Task: estimate the r²SCAN0 result for ordered Mg0.8Zn0.2O (R-3m).
Answer: computed width of the largest electronic gap close to E_F 6.525 eV and computed electronic gap between occupied and empty levels 6.525 eV

Task: estimate the DFT (LDA) result for the (001) surface of Pd4Se (P-421c) (11.3 Å film).
Answer: work function Φ 5.1 eV

Q: What does DFT (PBEsol) give for a neutral In vacancy (site 2 of 6) in GaIn6P7 (R3m) (42-atom cell, from the pure elements)?
A: The defect formation enthalpy ΔH_f is 4.1 eV.

Q: What does DFT (PBEsol) give for a (11-20)-oriented film of BeSiP2 (about 11 Å thick, orientation given in the ordered crystal's axes, with arsenic in place of the outermost phosphorus)?
A: The ionization energy is 5.2 eV.

Task: estimate the DFT (PBEsol) result for a sheet of Ge2SiH (with F for the outermost H).
Answer: avg. NN distance r_NN 2.047 Å, thickness d from the bottommost to the topmost atom 10.63 Å and distance from a substituent to the closest unsubstituted atom of the slab 1.617 Å

Q: What does SCAN give for Cd3Zn2Se4Te (Cm) (remark: doubtful: it includes the strain energy of another functional's geometry)?
A: The E_form is -0.7 eV atom⁻¹.

Q: What does DFT (LDA) give for TiMo3C2N2 (P-3m1)?
A: The electronic density of states near the Fermi level (within about 0.2 eV) is 0.298 states/eV per atom.

Q: What does PBE+D3(BJ) give for neutral Va_Ta in VTaSe4 (P-6m2) (simulation box of 24 atoms)?
A: The electronic density of states near the Fermi level (within about 0.4 eV) is 0.521 states/eV per atom, the spin polarization around the Fermi energy is -14.41 %, the M_tot per cell is 3.314 Bohr magnetons and the maximum site-projected spin moment is 0.825 Bohr magnetons.

Task: estimate the hybrid DFT (HSE06) result for the (001) surface of GeSiO4 (P-421m) (11.2 Å film).
Answer: ionization energy 7.7 eV

Task: estimate the vdW-DF2 result for ordered CdS0.5Se0.5 (R-3m).
Answer: electronic density of states near the Fermi level (within about 0.4 eV) 0.124 states/eV per atom

Task: estimate the DFT (PBEsol) result for MgCd5Se5Te (Cm).
Answer: a 14.37 Å, b-axis length 4.347 Å and c 12.21 Å

Task: estimate the DFT (PBEsol) result for a nanosheet of InGaSeTe (remark: doubtful).
Answer: ionization energy 4.9 eV

Q: What does HSE06@PBE give for the (010) surface of sodium nitrite (Imm2) (5.5 Å thick film)?
A: The ionization energy is 7.7 eV.

Q: What does DFT (PBE) give for Mg4SnGeSi2N8 (P1)?
A: The crystal density is 3.974 g/cc, the avg. NN distance r_NN is 1.879 Å, the a is 5.165 Å, the b-axis length is 5.544 Å, the c is 6.666 Å and the mean bond length at the Ge site for 4-fold coordination is 1.888 Å.

Task: estimate the DFT (LDA) result for a nanosheet of ordered W0.75Mo0.25S2 (Cm) (1L).
Answer: computed electronic band gap 1.8 eV
Experiment gives W0.75Mo0.25S2 (alloy, P63/mmc) a band gap of 2.27 eV (1 layer, 300 K, scanning tunnelling spectroscopy).

Q: What does DFT (PBE) give for the (010) surface of HfGeN2O (Cc) (6.2 Å film)?
A: The avg. NN distance r_NN is 1.827 Å, the vertical distance between the film's topmost and bottommost nuclei is 5.693 Å and the shortest interatomic distance is 1.742 Å.